We ran DFT (LDA) on BiAlAsSb (R3m) and found that its DOS within ~0.2 eV of E_F is 0.516 states/eV per atom and its average Fermi velocity is 9.640 10⁵ m/s.
When ordered Ba₀.₅Ca₀.₅Al₄ (Cmmm) is calculated with DFT-r2SCAN, the DOS within ~0.2 eV of E_F is 0.234 states/eV per atom.
When Li₂AgVO₄ (P6̄m2) (on the lattice of Li2AgNbO4) is calculated with DFT-r2SCAN, the DOS within ~0.2 eV of E_F is 0.208 states/eV per atom.
When ScZrTaV (Pmm2) is calculated with DFT-PBEsol, the DOS within ~0.2 eV of E_F is 1.053 states/eV per atom and the average Fermi velocity is 3.169 10⁵ m/s.
When ordered Si₂.₅Ge₀.₅C₂ (Cm) (+1% uniaxial strain along [100]) is calculated with PBE+D3, the DOS within ~0.2 eV of E_F is 0.108 states/eV per atom.
We ran DFT-PBEsol on PdIrSi (P6̄2m) and found that its DOS within ~0.2 eV of E_F is 0.646 states/eV per atom.
When ZrMoS4 (P-6m2) is calculated with DFT-r2SCAN (remark: doubtful), the DOS within ~0.2 eV of E_F is 0.146 states/eV per atom.
When InGaNSb (P3m1) (-3% biaxial strain in the (0001) plane, other dimensions held) is calculated with DFT-PBEsol, the DOS within ~0.2 eV of E_F is 0.250 states/eV per atom and the direction-averaged in-plane stress σ_ip (positive for tension) is -5.415 GPa.
When RbNb₂O₅ (Cmmm) (-0.75% biaxial strain in the (001) plane) is calculated with DFT-r2SCAN, the DOS within ~0.2 eV of E_F is 0.205 states/eV per atom, the strain energy is 2.224 meV/atom and the direction-averaged in-plane stress σ_ip (positive for tension) is -3.450 GPa.
When InP (P6₃/mmc) is calculated with revPBE, the DOS within ~0.2 eV of E_F is 0.364 states/eV per atom and the average Fermi velocity is 6.365 10⁵ m/s.
We ran WC on rutile WO₂ (on the lattice of IrO2) and found that its DOS within ~0.2 eV of E_F is 0.867 states/eV per atom.
When Ge₄SnC₃ (P3m1) (+1.5% biaxial strain in the (0001) plane, other dimensions held) is calculated with DFT (LDA), the DOS within ~0.2 eV of E_F is 0.148 states/eV per atom, the strain energy is 6.048 meV/atom and the direction-averaged in-plane stress σ_ip (positive for tension) is 4.301 GPa.
When ZrTiPdSi₃ (Amm2) is calculated with WC, the DOS within ~0.2 eV of E_F is 0.700 states/eV per atom.
We ran rSCAN on GaAlNAs (P3m1) (-2% biaxial strain in the (0001) plane) and found that its DOS within ~0.2 eV of E_F is 0.104 states/eV per atom.
We ran DFT-PBE on fct FePt (at 5 GPa) and found that its DOS within ~0.2 eV of E_F is 0.649 states/eV per atom, its average Fermi velocity is 5.145 10⁵ m/s, its spin polarisation in the vicinity of the Fermi level is -38.53 %, its highest spin moment of any atom is 2.903 μB, its free-carrier plasma energy averaged over all directions is 6.586 eV and its bare in-plane plasma frequency ω_p,ab is 6.836 eV. As measured, FePt (P4/mmm) has an ordered moment of 2.8 μB (for Fe, by neutron diffraction, on a bulk sample).
We ran DFT-PBE on TaSi (P6₃/mmc) (at 3 GPa) and found that its DOS within ~0.2 eV of E_F is 0.820 states/eV per atom.
We ran DFT-PBE on ScCd (Pm3̄m) (on the lattice of ScRu) and found that its DOS within ~0.2 eV of E_F is 1.221 states/eV per atom and its average Fermi velocity is 2.912 10⁵ m/s.
When perovskite-type YRh₃B (Pm3̄m) is calculated with DFT-PBE, the DOS within ~0.2 eV of E_F is 0.706 states/eV per atom.
When Hf₂ZrC₂N (P3m1) (+2.4% biaxial strain in the (0001) plane) is calculated with SCAN, the DOS within ~0.2 eV of E_F is 0.166 states/eV per atom.
When Re2CuAl (Pmmm) is calculated with r²SCAN+rVV10, the DOS within ~0.2 eV of E_F is 0.817 states/eV per atom and the average Fermi velocity is 4.804 10⁵ m/s.
When SrNi₂As₂ (I4/mmm) (+1% biaxial strain in the (001) plane) is calculated with DFT-PBEsol, the DOS within ~0.2 eV of E_F is 0.597 states/eV per atom.
We ran RPBE on Mn2PdZn (P4/mmm) (remark: not the ground state) and found that its DOS within ~0.2 eV of E_F is 0.579 states/eV per atom, its average Fermi velocity is 4.900 10⁵ m/s, its spin polarisation in the vicinity of the Fermi level is -37.09 % and its highest spin moment of any atom is 3.701 μB.
We ran LAK on ordered PdGe₀.₅Si₀.₅ (P2₁/m) (+0.75% uniaxial strain along [010]) and found that its DOS within ~0.2 eV of E_F is 0.255 states/eV per atom.
We ran rSCAN on NiAl₃ (R3̄m) (+1.5% biaxial strain in the (0001) plane) and found that its DOS within ~0.2 eV of E_F is 0.282 states/eV per atom.